We ran r2SCAN on InSeS in P21/c and found that its volume is 27 Å³ per atom.
We ran PBEsol on Ba<sub>2</sub>AgB<sub>2</sub>O<sub>6</sub> in C2/m and found that its volume is 14 Å³ per atom.
We ran PET-OMAD-S+D3(BJ) (machine-learned potential) on C<sub>14</sub>H<sub>12</sub>N<sub>2</sub>O<sub>4</sub> in P-1 and found that its volume is 9 Å³ per atom. Experiment gives it a volume of 9.58 Å³/atom (150 K, diffraction).
When AsS<sub>2</sub> in C2/m is calculated with vdW-DF, the volume is 25 Å³ per atom.
We ran PBEsol on tetragonal manganese mononitride and found that its volume is 9 Å³ per atom.
We ran HSE06 on K<sub>6</sub>Fe<sub>2</sub>O<sub>5</sub> in Cm (ε_[001] = +1.6%, uniaxial) and found that its volume is 20 Å³ per atom.
We ran GFN1-xTB (tight binding) on Sn<sub>6</sub>GeSi<sub>5</sub> in P3m1 and found that its volume is 28 Å³ per atom.
When PS<sub>3</sub>F in Pc (+3.6% equibiaxial strain in (100)) is calculated with PET-MAD-S 1.6+D3(BJ) (machine-learned potential), the volume is 24 Å³ per atom.
When Ti<sub>2</sub>NbVO<sub>8</sub> in P2/m is calculated with MACE-MPA-0 (machine-learned potential), the volume is 11 Å³ per atom.
When Sr<sub>4</sub>Bi<sub>2</sub>O in I4mm is calculated with r2SCAN, the volume is 32 Å³ per atom.
We ran PBEsol on RbMgCrCl<sub>6</sub> in P312 (treated as non-magnetic) and found that its volume is 27 Å³ per atom.
When CsLi<sub>3</sub>Ta<sub>4</sub>O<sub>12</sub> in Im-3 is calculated with vdW-DF-cx, the volume is 12 Å³ per atom.